| formula | space group | system | theory | remark | result | observed |
|---|---|---|---|---|---|---|
| WSnTe4 | P-6m2 | - | rev-vdW-DF2 | - | bulk elastic modulus 33 GPa | - |
| chromatite (CaCrO4) | - | (001) plane strained biaxially by +1.5%, remaining dimensions unchanged | DFT-PBE | - | conduction-band effective mass 1.45 m0 | - |
| paraelectric LiNbO3 | - | pressure: 16 GPa | DFT-PBE | - | calculated E_g^dir 2.859 eV | LiNbO3 (R3c) at ambient pressure: smallest direct gap = 4.0 eV (single crystal, 298 K, direct transition) |
| KLiNb2O6 | R3 | - | DFT-PBEsol | - | harmonic average of the effective mass of holes over crystal directions 1.658 m0 | - |
| In5AlP6 | P-4m2 | uniaxial strain ∥ [001]: -2.4% | DFT-PBE | - | mean strain normal to the load axis 0.832 % | - |
| ZrNbCN | P4mm | uniaxial strain ∥ [001]: -1.5% | DFT-r2SCAN | - | N(E) within ~0.4 eV of E_F 0.362 states/eV per atom; total energy per atom referenced to zero strain 4.903 meV atom⁻¹; applied uniaxial stress (σ > 0 for tension) -9.465 GPa | - |
| γ-TiCu | P4/nmm | - | DFT-PBEsol | - | volume 13.8 Å3/atom | volume = 14.22 Å³/atom (diffraction) |
| Ba3PbNb2O9 | P63/mmc | +0.5% biaxial strain in the (0001) plane | DFT-PBEsol | - | length of lattice vector a 5.995 Å; lattice constant c 16.04 Å; density 6.312 g/cm³; ⟨d_NN⟩ 2.154 Å; shortest O nearest-neighbour distance 1.878 Å; longest O bond length in the first coordination shell 2.152 Å | - |
| Ba2AgInO4 | P4/mmm | - | DFT-PBE | - | heat of formation -1.85 eV atom⁻¹ | - |
| La4HfZr2O12 | R-3 | - | PBE0@PBE | - | calculated band gap E_g 6.74 eV | - |
| Al4PAs3 | Pmm2 | - | DFT (LDA) | - | conduction-band effective mass 0.30 m0 | - |
| ZnCd2S2Se | P3m1 | - | PET-OMat-S (machine-learned potential) | - | volume 25.3 Å3/atom | - |
| Mg2Zn2STe3 | Pm | (001) plane strained biaxially by -0.8% | DFT-PBEsol | - | length of lattice vector a 7.303 Å; lattice parameter b 4.238 Å; lattice constant c 7.537 Å; density 4.463 g/cm³; ⟨d_NN⟩ 2.541 Å; shortest Mg nearest-neighbour distance 2.493 Å | - |
| ZnGeN2 | P-6m2 | pressure: 4 GPa | PBE+D3(BJ) | - | volume 12.3 Å3/atom | ZnGeN2 (Pna21) at ambient pressure: volume = 11.40 Å³/atom (diffraction) |
| Al3NO3 | R-3m | uniaxial strain ∥ [0001]: +1% | HSE06@PBE | - | calculated E_g^dir 5.741 eV | - |
| Fe3CoTe4 | P-4m2 | (001) plane strained biaxially by +3%, remaining dimensions unchanged | DFT (LDA) | doubtful | magnetization M 0.71 Bohr magnetons per atom | - |
| Pb2ZrGeO6 | Amm2 | (100) plane strained biaxially by -2.4% | DFT-HSE06 | - | calculated band gap E_g 3.42 eV | - |
| Zn3InAlO6 | R3m | +1% biaxial strain in the (0001) plane, other dimensions held | PET-OMat-S (machine-learned potential) | - | total energy per atom referenced to zero strain 2.420 meV atom⁻¹; half-trace of the in-plane stress tensor (compression negative) 3.147 GPa | - |
| GeSe2 | P-3m1 | - | rev-vdW-DF2 | - | density 5.562 g/cm³; ⟨d_NN⟩ 2.590 Å; length of lattice vector a 3.622 Å; lattice constant c 6.057 Å; average distance from the Ge site to its 6 nearest neighbors 2.590 Å | GeSe2 (orthorhombic): density = 4.345 g/cm³ |
| B20 MnSi | P213 | - | DFT-r2SCAN | - | N(E) within ~0.2 eV of E_F 0.366 states/eV per atom; spin polarization P close to the Fermi level -10.76 %; largest on-site spin moment 2.172 μB | ordered moment = 0.4 μB (cubic B20, for Mn, 0 K) |
| CoB | Pnma | uniaxial strain ∥ [100]: +2% | DFT-r2SCAN | doubtful | N(E) within ~0.2 eV of E_F 0.209 states/eV per atom | - |
| Y2Se3 | Pnma | (001) plane strained biaxially by +1% | DFT (LDA) | - | calculated E_g^dir 0.273 eV | - |
| Ge4SSe3 | Pm | (001) plane strained biaxially by +0.5% | rev-vdW-DF2 | - | calculated band gap E_g 0.85 eV | GeS0.25Se0.75 (alloy, Pnma): band gap = 1.27 eV (nanostructure, diffuse reflectance) |
| Ge3STe2 | I4/mmm | - | DFT (LDA) | - | Hill-averaged shear modulus G_H 44.32 GPa; Young's modulus (Voigt–Reuss–Hill average) 107.0 GPa; elastic stiffness constant C11 119.0 GPa; elastic stiffness constant C12 57.84 GPa; elastic stiffness constant C13 7.97 GPa; elastic stiffness constant C33 163.5 GPa | - |